Computed values

compound  symmetry  case  theory  calculated energy gap [eV]  experimental value
zirconium monotelluride (ZrTe)  P4/nmm, no. 129  -  vdW-DF3-opt2  0.0  -
PbB2O3F2  P31m, no. 157  -  hybrid DFT (HSE06)  6.8  -
ScAu5  P-62m  (10-10) surface, 13.0 Å film  DFT (r2SCAN)  0.0  -
Ge3Si  P21/m  (100) surface, 13.7 Å film, hydrogen-capped  HSEsol  1.3  -
MgAs2O6(11-20) surface  P-31m, no. 162  7.2 Å thin film  DFT-PBEsol  1.8  -
Nb3W2Mo(110) surface  P4mm, no. 99  9.0 Å thin film  HSE12+SOC  0.0  -
In2AlAs3(100) surface  C2, no. 5  6.3 Å thin film  hybrid DFT (HSE06)  0.9  -
Y2SbTe  P4/mmm, no. 123  -  DFT-PBEsol  0.0  -
Ag5F6(010) surface  C2/m, no. 12  9.7 Å thin film  HISS  0.0  -
NbW6Mo5  Immm, no. 71  -  DFT (r2SCAN)  0.0  -
MoCoNi2  -  (001) film, about 8 Å thick ({0001} on the underlying hexagonal axes), with Ag for the outermost Co  hybrid DFT (HSE06)  0.0  -
fergusonite LaNbO4  C2/c  -  hybrid DFT (HSE06)  5.5  optical gap = 4.35 eV (from a fit that allows for excitons, at an unstated temperature, by diffuse reflectance, on a powder)